Crystal	Symmetry	System	Method	Result	expt.
cubic ordered Al0.25In0.75P	P-43m	uniaxial [110] strain of +2%	DFT-PBEsol	hole mass (harmonic mean over directions) 0.221 m_e; energy relative to the unstrained cell 2.746 meV/atom; uniaxial stress, positive in tension 1.821 GPa	-
monoclinic GeSi2N4	Pm	uniaxial [001] strain of -0.8%	DFT-PBEsol	longest distance from Ge to its first shell of neighbours 1.833 Å; mean transverse strain 0.240 %	-
trigonal YGa2B3N6	P3m1	-	PBE+D3(BJ)	volume 10.8 Å³/atom	-
tetragonal CoF2	P42/mnm	-	HSEsol	largest spin moment on one atom 2.765 μB	ordered moment 2.57 μB (rutile, powder, for Co, neutron diffraction)
rhombohedral ordered Sc0.5In0.25Al0.25N	R-3m	+2.4% (0001) biaxial strain	DFT-PBE	hole mass (harmonic mean over directions) 0.662 m_e	-
hexagonal MnCsI3	P63/mmc	-	MACE-MPA-0 (machine-learned potential)	volume 42.8 Å³/atom	volume 40.42 Å³/atom (diffraction)
rhombohedral ordered In0.4Ga0.4Al0.2As	R3m	ordered R3m structure with 29% unlike-atom pairs	MACE-MPA-0 (machine-learned potential)	energy relative to the R3m order with 43% unlike pairs 1.505 meV/atom	-
hexagonal AlBSb2	P-6m2	-	rVV10	density of states at the Fermi level 0.280 states/eV per atom; mean Fermi velocity 3.449 10⁵ m/s	-